First-principles data

formula & space group & system & measured & functional & remark & result \\
\hline
orthorhombic Cu$_{2}$HgPbS$_{2}$Se$_{2}$ & Fmm2 & - & - & SevenNet-0 (machine-learned potential) & - & volume 24.6 Å³/atom \\
orthorhombic I$_{2}$Yb & Pnnm & - & - & hybrid DFT (HSE06) & - & elastic Debye temperature 124.8 K \\
monoclinic C$_{4}$MoNb$_{2}$Ta & Cm & - & - & PBEsol+DMFT & - & largest lasting moment of a d shell in the paramagnet 0.085 μB; largest instantaneous moment of a d shell 1.732 μB; mass enhancement of the quasiparticles 1.062 \\
Ag8Ga & I4/mmm & - & - & DFT (PBEsol) & - & elastic constant C44 45.33 GPa; Poisson's ratio (Hill average) 0.386; longitudinal speed of sound in a polycrystal 3.856 km/s; transverse speed of sound in a polycrystal 1.664 km/s; elastic Debye temperature 219.7 K \\
trigonal Bi$_{2}$In$_{4}$NP & P3m1 & under 8 GPa pressure & - & WC & doubtful & density of states within about 0.2 eV of the Fermi level 0.363 states/eV per atom \\
AgZnNbO4 & I-4 & +1.5% biaxial strain in the (001) plane & - & SG4 & - & energy relative to the unstrained cell 0.582 meV/atom; mean in-plane stress, positive in tension 0.478 GPa \\
rhombohedral Ag$_{4}$Pb & R$\bar{3}$m & - & - & DFT (r2SCAN) & - & volume 20.1 Å³/atom \\
monoclinic Cu$_{2}$FeSc$_{8}$ & C2/m & - & - & DFT (PBEsol) & - & lattice constant a 15.50 Å; lattice constant b 4.695 Å; lattice constant c 6.141 Å; density 4.263 g/cm³; mean distance to the nearest neighbour 2.574 Å; β of the conventional cell 109.0 ° \\
hexagonal diamond Si & P6$_{3}$/mmc & sheared by +1.5% between the [11$\bar{2}$0] and [0001] axes & unstrained Si (4-layer polytype, P63/mmc): band gap 1.2 eV (optical transmission) & hybrid DFT (HSE06) & - & calculated band gap 0.94 eV \\
cubic Cr$_{6}$IrRh & Pm$\bar{3}$ & - & - & DFT (r2SCAN) & - & formation energy 0.23 eV/atom \\
Mg2HgCdSe4 & P3m1 & - & - & MACE-MPA-0 (machine-learned potential) & - & volume 28.9 Å³/atom \\
orthorhombic Be$_{8}$HfTa$_{3}$ & Fmmm & - & - & DFT (r2SCAN) & - & elastic Debye temperature 567.7 K \\
monoclinic F$_{8}$Ga$_{2}$Ti & C2/m & - & - & PET-MAD-S 1.6 (machine-learned potential) & - & formation energy -3.04 eV/atom \\
orthorhombic BiO$_{4}$Sc & Cmmm & - & - & DFT-LDA & - & hole mass (harmonic mean over directions) 1.545 m_e; shear modulus (Hill average) 76.30 GPa; Young's modulus (Hill average) 199.7 GPa; Poisson's ratio (Hill average) 0.309; longitudinal speed of sound in a polycrystal 6.257 km/s \\
ZrFeBC & P4/nmm & - & - & MACE-MPA-0 (machine-learned potential) & not the ground state & lowest optical phonon at the zone centre (negative if imaginary) 102.8 cm⁻¹ \\
monoclinic Bi$_{2}$OS$_{2}$ & P2$_{1}$/c & - & - & DFT (PBEsol) & - & formation energy -0.67 eV/atom \\